First-principles data

hexagonal Au2Pd3Ca (P6/mmm) | PET-OMat-S (machine-learned potential) | elastic stiffness coefficient c44 38.88 GPa | Poisson's ratio ν_H in the Hill approximation 0.325 | polycrystalline P-wave velocity 3.890 km s⁻¹ | polycrystalline shear wave velocity 1.980 km s⁻¹ | Debye temperature from elastic wave velocities 245.7 K
rhombohedral SnCuAu2 (R3m) | HISS (remark: without LO-TO splitting) | highest-frequency Γ mode without LO–TO splitting 173 cm⁻¹
RbOsF6 (R-3m), on the lattice of CsOsF6 | r2SCAN+D3(BJ) | calculated band gap 2.13 eV
Zr3CN2 (Cm) | DFT (PBEsol) | formation enthalpy -1.10 eV atom⁻¹
hexagonal Al5Mo (P6_322) | DFT (LDA) | calculated band gap 0.00 eV
ZrPt3B (Pm-3m) | rSCAN | cell volume per atom 15.4 Å^3/atom
tetragonal Ga4Sr (I4/mmm) | PET-MAD-S 1.6 (machine-learned potential) | cell volume per atom 20.8 Å^3/atom; vs measured: volume = 21.22 Å³/atom (120 K, diffraction)
rammelsbergite (nickel diarsenide) | DFT (r2SCAN) (remark: without LO-TO splitting) | highest-frequency Γ mode without LO–TO splitting 292 cm⁻¹